Simulation summary

When Zr2Al [#140] ((001) in-plane biaxial strain of +0.5%) is calculated with EAM (force field) (remark: doubtful: it relaxed to a cell whose proportions differ from the given one's by over 8%), the mean atomic volume is 21 Å³ per atom.
We ran PET-MAD-S 1.6 (machine-learned potential) on a two-dimensional structure of TaSnS3Se (in-plane εxx = εyy = +1%) and found that its E_strained − E_unstrained is 1.760 meV/atom and its mean normal membrane stress (tension positive) is 0.711 N/m.
We ran LAK on Au2PbP2 [#63] and found that its electronic density of states near the Fermi level (within about 0.2 eV) is 0.322 states/eV per atom.
We ran DFT (LDA) on 2H-CuGaO2 ((11-20) in-plane biaxial strain of -0.5%) (remark: doubtful) and found that its hole effective mass (harmonic mean over directions) is 3.140 mₑ.
When magnetite (Fe3O4) ([001] axis strained uniaxially by -2%) is calculated with DFT-PBEsol, the mean atomic volume is 10 Å³ per atom. In the lab, unstrained Fe3O4 (Fd-3m) shows a volume of 10.57 Å³/atom (293 K, diffraction).
When Zr3Mo2AlN6 [P3m1] (-1.5% uniaxial strain along [0001]) is calculated with r2SCAN+SOC, the electronic density of states near the Fermi level (within about 0.4 eV) is 0.351 states/eV per atom.
When gamma-Ag5Zn8 ([111] axis strained uniaxially by +1.5%) is calculated with DFT-PBEsol, the applied uniaxial stress (σ > 0 for tension) is 1.084 GPa.
When ordered Cd0.5Zn0.5Se [#156] (shear strain of +3% between the [1-100] and [0001] directions) is calculated with Stillinger-Weber (force field), the E_strained − E_unstrained is 1.714 meV/atom and the stress in shear is 0.724 GPa.
When Sb4S3Te3 [P2/m] is calculated with MACE-MPA-0+D3(BJ) (machine-learned potential) (remark: without LO-TO splitting), the highest phonon wavenumber at q = 0 (without LO–TO splitting) is 236 cm-1.
When fluorite-type NiSi2 ([111] axis strained uniaxially by +2%) is calculated with DFT-PBE, the lowest zone-centre optic mode frequency (negative when imaginary) is 278.1 cm-1.
We ran r2SCAN+D3(BJ) on MoWS3Se [Pm] and found that its calculated Eg is 1.0 eV.
We ran PET-OMAD-S+D3(BJ) (machine-learned potential) on SnGeN2 [Ima2] (+0.5% biaxial strain in the (001) plane) and found that its mean atomic volume is 14 Å³ per atom.